Computed values

## CrFeB8 [P21/c]
PBE results
density: 4.40 g/cm³
cohesive energy: 6.13 eV/atom
states at Fermi level: 0.21 per eV per atom

## Fe₂MnNi₄Sb₄ [P-42m, no. 111]
r2SCAN results
net moment: 1.0 μB per atom

## Al₂O₇Si₂ [C2/m, no. 12]
HSE06 results
computed band gap: 7.3 eV

## CoH₆La [R-3m, no. 166]
r2SCAN results
net moment: 0.0 μB per atom

## WMo3O12 [Pm]
r2SCAN results
density: 4.99 g/cm³
energy above competing phases: 60 meV/atom
cohesive energy: 5.75 eV/atom
states at Fermi level: 0.06 per eV per atom

## Dy₂S₃Sc [I4/mmm, no. 139]
r2SCAN results
remark: 4f moments left out
net moment: 0.0 μB per atom

## AcNbO₆Ra₂ [R-3, no. 148]
HSE06 results
net moment: 0.0 μB per atom

## BaCr(CO3)2 [I4/m]
r2SCAN+U results
density: 3.56 g/cm³
energy above competing phases: 128 meV/atom

## NaNbO₃ [P4mm, no. 99]
r2SCAN+U results
energy of formation: -2.8 eV per atom
experiment: NaNbO3 (rhombic, Pbcm): formation enthalpy = -1325 kJ/mol (298 K)

## BaPt [P63/mmc]
r2SCAN results
energy of formation: -0.9 eV per atom

## Cl₆FeNb [P1, no. 1]
r2SCAN+U results
volume: 26 Å³ per atom

## Nb3B4 [Immm]
PBE results
shear modulus: 205 GPa
Young's modulus: 492 GPa

## NiIBr [Pnma]
r2SCAN+rVV10 results
computed least direct gap: 1.33 eV

## F₆MnPt [R-3, no. 148]
r2SCAN+U results
net moment: 0.0 μB per atom

## CaFeO2 [I41/amd]
HSE06 results
net moment: 0.0 μB per atom

## Br₃Ge [C2/m, no. 12]
r2SCAN+D4 results
density: 3.65 g/cm³
energy above competing phases: -5 meV/atom

## Ca₃Mg₂ [R-3m, no. 166]
PBEsol results
phonon-limited resistivity at 300 K along the best direction: 18.77 μΩ cm
ratio of the highest to the lowest resistivity by direction: 1.30
resistivity at 300 K of a square wire 8 nm wide: 32.6 μΩ cm

## ScMn3Fe3P4 [P-6m2]
r2SCAN results
remark: the magnetic order is undecided
largest atomic moment: 2.81 μB
magnetisation: 1.03 T
size of the spin polarisation at Fermi level: 51 %
lead of parallel spins over the best other order: 2.9 meV per magnetic atom

## LiSe₂Sm [R-3m, no. 166]
PBE results
energy of formation: -1.7 eV per atom

## Br₄Cu₂Pd [P4/mcc, no. 124]
r2SCAN+rVV10 results
volume: 24 Å³ per atom

## CrO₄V [Cc, no. 9]
PBE results
density: 4.58 g/cm³
energy above competing phases: 50 meV/atom
cohesive energy: 5.82 eV/atom

## C15b LaMgNi₄
r2SCAN results
shear modulus: 48 GPa
Young's modulus: 127 GPa

## RuSb₄U₂ [P-4m2, no. 115]
r2SCAN+rVV10 results
density: 9.91 g/cm³
energy above competing phases: 79 meV/atom
cohesive energy: 4.71 eV/atom
states at Fermi level: 0.73 per eV per atom

## CdClS₂Sb [Pnma, no. 62]
r2SCAN+rVV10 results
net moment: 0.0 μB per atom

## GaGe₂NaO₆ [C2/c, no. 15]
r2SCAN results
energy of formation: -2.0 eV per atom

## GdLuO2Te [Cmce]
r2SCAN results
energy of formation: -3.2 eV per atom

## AsPaTe [P4/nmm, no. 129]
r2SCAN results
largest atomic moment: 0.78 μB
magnetisation: 0.00 T
size of the spin polarisation at Fermi level: 0.0 %
lead of parallel spins over the best other order: -5 meV per magnetic atom

## As₂Pt₂Sr [P2₁/c, no. 14]
r2SCAN results
volume: 20 Å³ per atom

## Cs₂PdSe₄ [Ibam, no. 72]
r2SCAN+rVV10 results
computed least direct gap: 0.89 eV

## F₇FeRe [P1, no. 1]
r2SCAN+U results
net moment: 0.0 μB per atom

## F₆NaNi₂ [Imm2, no. 44]
r2SCAN+U results
largest atomic moment: 1.46 μB
magnetisation: 0.33 T
size of the spin polarisation at Fermi level: 100 %
lead of parallel spins over the best other order: 26 meV per magnetic atom

## inverse Heusler Fe₂NiSi
r2SCAN results
largest atomic moment: 2.90 μB
magnetisation: 1.42 T
size of the spin polarisation at Fermi level: 20 %
lead of parallel spins over the best other order: 76 meV per magnetic atom
experiment: saturation moment per atom = 1.025 μB (inverse Heusler, Hg2CuTi type, SQUID magnetometry)